When manganese substituting for copper in GdAgCu4 [F-43m, no. 216] (1 in every 16 substituted) is calculated with optPBE-vdW, the N(E) within ~0.4 eV of EF is 0.530 states/eV per atom, the spin polarization P close to the Fermi level is -17.01 %, the total spin magnetic moment of the cell is 31.78 μ_B and the largest atomic spin magnetic moment is 6.790 μ_B.
We ran DFT (PBEsol) on Se substituting for As in In2PAs [P4/mmm] (1 in 8) and found that its substitution energy E_sub is -1.08 eV.
When gold substituting for platinum (next to 3 Pt and 9 Rh) in Rh7Pt5 [C2/m, no. 12] (dopant: Au, 10%) is calculated with r²SCAN+rVV10, the N(E) within ~0.4 eV of EF is 1.507 states/eV per atom.
When MgRh4Zn2Ge [P4/mmm] is calculated with r²SCAN+rVV10, the N(E) within ~0.4 eV of EF is 0.307 states/eV per atom.
We ran HSEsol on tin substituting for zirconium (8-fold site) in Zr3GeO8 [I-42m, no. 121] (1 in every 12 substituted) and found that its calculated widest band gap in the vicinity of the Fermi level is 5.071 eV and its calculated gap between the highest occupied and lowest unoccupied levels is 5.071 eV.
We ran r2SCAN meta-GGA on a (110)-oriented surface of CsCl-type LuCd (film 12.8 angstroms in thickness) and found that its mean nearest-neighbour distance is 3.145 Å, its slab thickness between the outermost nuclei is 10.31 Å and its minimum interatomic distance is 3.140 Å.
We ran r²SCAN+rVV10 on a (0001)-oriented surface of nickel monoselenide [P6_3/m, no. 176] (film 7.5 angstroms in thickness) and found that its calculated VBM–CBM gap is 0.00 eV.
We ran DFT (PBEsol) on Sr2CaPd4Sb3 [C222, no. 21] and found that its N(E) within ~0.4 eV of EF is 0.455 states/eV per atom.
When GeSi4C2 [Cm, no. 8] is calculated with OFR2, the N(E) within ~0.4 eV of EF is 0.177 states/eV per atom.
When a (100)-oriented surface of LaCoGe3 [I4mm, no. 107] (film 4.3 angstroms in thickness) is calculated with r²SCAN+rVV10, the N(E) within ~0.2 eV of EF is 0.903 states/eV per atom.
We ran HSE06 hybrid DFT on calcium zirconium trioxide [I4/mcm, no. 140] and found that its average volume per atom is 13.2 A^3/atom. Measurements on CaZrO3 (Pm-3m) find a volume of 12.99 Å³/atom (diffraction).
We ran DFT (PBEsol) on a neutral boron monovacancy in KB2TaO6 [Pmn2_1, no. 31] (40-atom supercell, referenced to the pure elements) and found that its formation energy is 8.78 eV.
We ran r2SCAN meta-GGA on a neutral palladium monovacancy (6-fold site) in Pd5CuSe8 [I-4m2, no. 119] (28 atoms per supercell) and found that its average nearest-neighbor outward relaxation at the defect site is -0.081 Å and its max. displacement of host atoms is 0.220 Å.
When Ni6GeTe2 [I4mm, no. 107] is calculated with DFT (PBEsol), the lowest Γ-point phonon frequency excluding acoustic modes (imaginary reported as negative) is 74.17 cm^-1.
We ran DFT (PBEsol) on Ca2Sn2AsP [P4mm, no. 99] and found that its average volume per atom is 25.6 A^3/atom.
We ran LAK on neutral silicon on the zirconium site in ZrTi2SiO8 [Cmmm, no. 65] (48 atoms per supercell) and found that its calculated widest band gap in the vicinity of the Fermi level is 2.179 eV and its calculated gap between the highest occupied and lowest unoccupied levels is 2.179 eV.